Simulation summary

[PET-OMAD-S (machine-learned potential)] InGa2AlSb4 (No. 8): bulk modulus = 46 GPa
[LDA] MoReS4 (No. 187), 6 GPa: mean density of states in a window of roughly ±0.2 eV centred on EF = 0.464 states/eV per atom
[PBEsol] TiTaNb2 (No. 47): E_f = 0.0 eV per atom
[PBEsol] niobium mononitride (No. 109): C33 = 653.9 GPa, C44 = 227.1 GPa, Poisson's ratio νH in the Hill approximation = 0.204, longitudinal sound velocity vl (polycrystalline) = 8.980 km/s, polycrystalline transverse sound velocity = 5.475 km/s, ΘD (elastic) = 818.2 K [measured: NbN (hexagonal epsilon-NbN, P63/mmc): Poisson's ratio 0.272 (ceramic, 300 K, ultrasonic interferometry), longitudinal speed of sound 8.77 km/s (ceramic, 300 K, ultrasonic interferometry), transverse speed of sound 4.91 km/s (ceramic, 300 K, ultrasonic interferometry), Debye temperature 738 K (ceramic, 300 K, from elastic constants, ultrasonic interferometry)]
[PBE+D3(BJ)] ordered AlSe0.5S0.5 (No. 156), ε_biax = -0.8% in the (0001) plane: cell volume per atom = 23 Å3/atom
[HSE06@PBE] hexagonal zinc sulphide, +1.5% strain applied along the [0001] axis: calculated minimum direct energy gap = 3.357 eV [measured: unstrained ZnS (2H, P63mc): band gap 3.91 eV (2 K, gap at Gamma)]
[PBEsol] Mn3NiF8 (No. 111): a = 5.140 Å, lattice parameter c = 5.194 Å, crystallographic density Dx = 4.543 g cm⁻³, ⟨dNN⟩ = 2.032 Å
[MACE-MPA-0 (machine-learned potential)] CoAl3 (P4/mmm) (remark: without LO-TO splitting): highest-frequency Γ mode without LO–TO splitting = 276 cm⁻¹
[PET-MAD-S 1.6 (machine-learned potential)] NiCu4 (C2/m), -0.5% biaxial strain in the (100) plane: cell volume per atom = 11 Å3/atom
[HSE06] HfZrSnS6, sheet, under an in-plane biaxial strain of +1.2%: CBM depth below vacuum = 5.8 eV
[PBE] NiAgIn4 (No. 97), ε_biax = -0.5% in the (001) plane: a = 6.757 Å, lattice parameter c = 5.510 Å, crystallographic density Dx = 8.263 g cm⁻³, ⟨dNN⟩ = 2.842 Å, shortest In–X distance (X in the first shell) = 2.886 Å, longest center-to-vertex distance in the In coordination polyhedron = 3.587 Å
[PET-OMat-S (machine-learned potential)] RbAuSe (Cmcm), +1.6% biaxial strain in the (100) plane (remark: doubtful: it relaxed to a cell whose proportions differ from the given one's by over 8%): elastic strain energy = 1.426 meV per atom, mean biaxial stress (tension positive) = 0.368 GPa
[PBE] GaAl2BAs4 (Cm), at 1 GPa: a = 27.00 Å, length of lattice vector b = 3.786 Å, lattice parameter c = 6.667 Å, crystallographic density Dx = 4.238 g cm⁻³, ⟨dNN⟩ = 2.308 Å, shortest Ga–X distance (X in the first shell) = 2.398 Å
[LDA] HfWO4 (Cmmm), on the lattice of HfZrO4: mean density of states in a window of roughly ±0.2 eV centred on EF = 0.887 states/eV per atom
[PBE] ordered Sn0.3Ge0.4Si0.3 (No. 8), ε_biax = -1.6% in the (100) plane: cell volume per atom = 26 Å3/atom
[PET-OMat-S (machine-learned potential)] Au2Pt (No. 194): E_f = 0.1 eV per atom
[r2SCAN] Mg3CoSi2O8 (No. 26): maximum local spin moment = 2.718 Bohr magnetons
[PET-OMat-S (machine-learned potential)] Ga5AlP4As2 (P3m1) (remark: without LO-TO splitting): highest-frequency Γ mode without LO–TO splitting = 430 cm⁻¹
[r2SCAN] VNbCN (No. 160): a = 3.052 Å, lattice parameter c = 14.88 Å, crystallographic density Dx = 7.049 g cm⁻³, ⟨dNN⟩ = 2.113 Å, shortest V–X distance (X in the first shell) = 2.034 Å, longest center-to-vertex distance in the V coordination polyhedron = 2.212 Å
[PET-OMAD-S (machine-learned potential)] Heusler LiPd2Ge: cell volume per atom = 13 Å3/atom
[PBEsol] AuTe2I (Pmma), +4.5% shear strain between [010] and [100]: elastic strain energy = 1.107 meV per atom, τ_shear = 0.256 GPa
[PBE] Pt5Ni3Ge2Si6 (No. 6), +1.2% strain applied along the [100] axis: mean density of states in a window of roughly ±0.4 eV centred on EF = 0.279 states/eV per atom, elastic strain energy = 0.843 meV per atom, uniaxial stress (tension positive) = 1.631 GPa
[PBEsol] KLaHf2O6 (No. 38), at 8 GPa, starting from the Cm structure: enthalpy relative to the Amm2 phase = 0.000 meV per atom
[HSEsol+SOC] ordered Sc0.5In0.5N (No. 166), -1.5% strain applied along the [0001] axis: calculated minimum direct energy gap = 3.452 eV
[GFN1-xTB (tight binding)] ordered Si0.5Sn0.5 (No. 186), ε_biax = -0.5% in the (0001) plane: cell volume per atom = 27 Å3/atom
[PBEsol] Sn2GePb7 (No. 44): E_f = 0.3 eV per atom
[MACE-MPA-0 (machine-learned potential)] Hf2VN3 (No. 10), ε_biax = -2.4% in the (001) plane: cell volume per atom = 11 Å3/atom
[GFN1-xTB (tight binding)] NbSi7C8 (No. 156): cell volume per atom = 12 Å3/atom
[SevenNet-l3i5 (machine-learned potential)] ordered Ga0.125Al0.875N (No. 156), ε_biax = -1.5% in the (0001) plane: cell volume per atom = 11 Å3/atom
[PBEsol] NbMoN2 (P-6m2) (remark: without LO-TO splitting): highest-frequency Γ mode without LO–TO splitting = 576 cm⁻¹
[PBE] SnPtS3Se, sheet, uniaxial strain εxx = +6%, x ∥ shortest lattice vector: elastic strain energy = 29.68 meV per atom, in-plane uniaxial stress (+ tensile, − compressive) = 4.024 N/m
[PBE+U] Li4Ni3WO8 (R-3m): E_f = -1.9 eV per atom